Calculated properties

Calculations on ordered SnS1.75Te0.25 (space group Pm) with HSE06+D3(BJ) yield a calculated bandgap energy of 0.4 eV.

With r2SCAN+D3(BJ)-ATM, we obtain for WNbSe3Te (space group P3m1) a DOS near EF (about ±0.2 eV) of 0.532 states/eV per atom.

With rev-vdW-DF2, we obtain for Ge3PbC4 (space group P-6m2) an elastic stiffness coefficient c44 of 5.59 GPa and a ν_VRH of 0.285.

With DFT-r2SCAN, we obtain for Al4In2P3As3 (space group P3m1) (-1% biaxial strain in the (0001) plane) a minimum optical phonon frequency ω_min at the Γ point (imaginary modes negative) of 36.45 cm^-1.

With PET-MAD-S 1.6 (machine-learned potential), we obtain for In5Ga2P5As2 (space group R3m) (+0.75% biaxial strain in the (0001) plane) (remark: without LO-TO splitting) an ω_max(Γ) of 358 cm^-1.

With DFT-PBEsol, we obtain for Ga2LaMg (space group P4/mmm) a bulk modulus B0 of 57 GPa.

With DFT-r2SCAN, we obtain for Cu2BeGeTe4 (space group I-4) a mean atomic volume of 26 Å³ per atom.

With Stillinger-Weber (force field), we obtain for Cd6SeTe5 (space group P-4m2) (remark: without LO-TO splitting) an ω_max(Γ) of 237 cm^-1.

With mTASK, we obtain for Sb2TlO4F (space group C2/m) a directionally averaged hole effective mass (harmonic mean) of 1.105 m_0.

With DFT-r2SCAN, we obtain for Ta3MoAs4 (space group C2) a minimum optical phonon frequency ω_min at the Γ point (imaginary modes negative) of 108.6 cm^-1.

With DFT-PBEsol, we obtain for NiCo5Pd2Ge4 (space group Fmm2) (remark: without LO-TO splitting) an ω_max(Γ) of 340 cm^-1.

Calculations on thallium indium ditelluride (space group I-4m2) (on the lattice of CsInTe2) with GW (G0W0 from HSE06) yield a calculated direct gap Eg,dir of 1.359 eV.

Calculations on HfRb2Cl2Br4 (space group C2/m) with mTASK (remark: doubtful) yield a directionally averaged hole effective mass (harmonic mean) of 1.519 m_0.

Calculations on ordered Ba0.5Sr0.5SbAs (space group Pm) with MACE-MPA-0 (machine-learned potential) yield a formation energy per atom of -0.7 eV/atom.

With evGW0@PBEsol, we obtain for RbC (space group P-62m) a calculated bandgap energy of 5.8 eV.

With DD-r2SCANH, we obtain for Hf2ZrSSe5 (space group Cm) (-1% biaxial strain in the (001) plane) a calculated direct gap Eg,dir of 2.069 eV.

Calculations on AlSc2N3 (space group I4/mmm) (+2.25% uniaxial strain along [001], other dimensions held) with GAM yield a minimum optical phonon frequency ω_min at the Γ point (imaginary modes negative) of -81.78 cm^-1.

With vdW-DF2, we obtain for Nb2CuSb3 (space group P-4m2) (+1.5% uniaxial strain along [001]) a mean atomic volume of 23 Å³ per atom.

Calculations on Ti6Mn3Al2Tl (space group Cmmm) with HISS+SOC yield a DOS near EF (about ±0.4 eV) of 0.302 states/eV per atom.

Calculations on ZnVSc2N (space group P4/mmm) with DFT-r2SCAN yield a DOS near EF (about ±0.2 eV) of 0.424 states/eV per atom, a spin polarisation near the Fermi level of -24.11 %, a highest spin moment of any atom of 1.433 μ_B, an intraband plasma frequency ωp (isotropic average) of 2.462 eV, an unscreened plasma energy in the basal plane of 2.156 eV and a Drude plasma energy ħω_p along the c axis of 2.980 eV.

Calculations on hexagonal cadmium selenide (+1.5% uniaxial strain along [11-20], other dimensions held) with bond-order (force field) yield an energy difference ΔE with respect to the unstrained lattice of 1.564 meV/atom and an applied uniaxial stress (σ > 0 for tension) of 1.171 GPa.

Calculations on AgBaSeF (space group P4/nmm) with DFT-HSE06 yield a mean atomic volume of 23 Å³ per atom.

With OFR2, we obtain for zirconium monogermanide (space group Cmcm) a DOS near EF (about ±0.2 eV) of 0.353 states/eV per atom and a mean Fermi speed of 4.110 10⁵ m/s.

With HISS, we obtain for GaKTe2 (space group I-42d) a calculated direct gap Eg,dir of 2.565 eV.

With DFT-PBEsol, we obtain for ordered MgSe0.25Te0.75 (space group I-42m) (-1.6% biaxial strain in the (001) plane) a mean atomic volume of 31 Å³ per atom.

With SevenNet-l3i5 (machine-learned potential), we obtain for SnAlNaS4 (space group I-4) (remark: without LO-TO splitting) an ω_max(Γ) of 430 cm^-1.

Calculations on Zn6CuMn (space group P4/mmm) with optB88-vdW yield a magnetic moment of 0.4 μ_B/atom.

With DSH, we obtain for ordered In0.2Al0.8N (space group R-3m) (remark: doubtful: differences from other cells or methods may come from unequal k-meshes, smearings or other settings) a calculated bandgap energy of 4.9 eV. When In0.2Al0.8N (alloy, P63mc) is measured, the band gap is 4.24 eV (film, along c, 300 K, spectroscopic ellipsometry).

Calculations on NiTi (space group P21/m) (-2% uniaxial strain along [100]) with DFT-PBEsol (remark: without LO-TO splitting) yield an ω_max(Γ) of 251 cm^-1.

Calculations on B5As2Sb3 (space group Imm2) with evGW0@PBEsol yield a calculated direct gap Eg,dir of 1.251 eV.

With rev-vdW-DF2, we obtain for boron monoselenide (space group R-3m) (on the lattice of BS) a calculated bandgap energy of 1.8 eV.

Calculations on SnIrZrLi (space group F-43m) with DFT (LDA) yield a mean atomic volume of 16 Å³ per atom.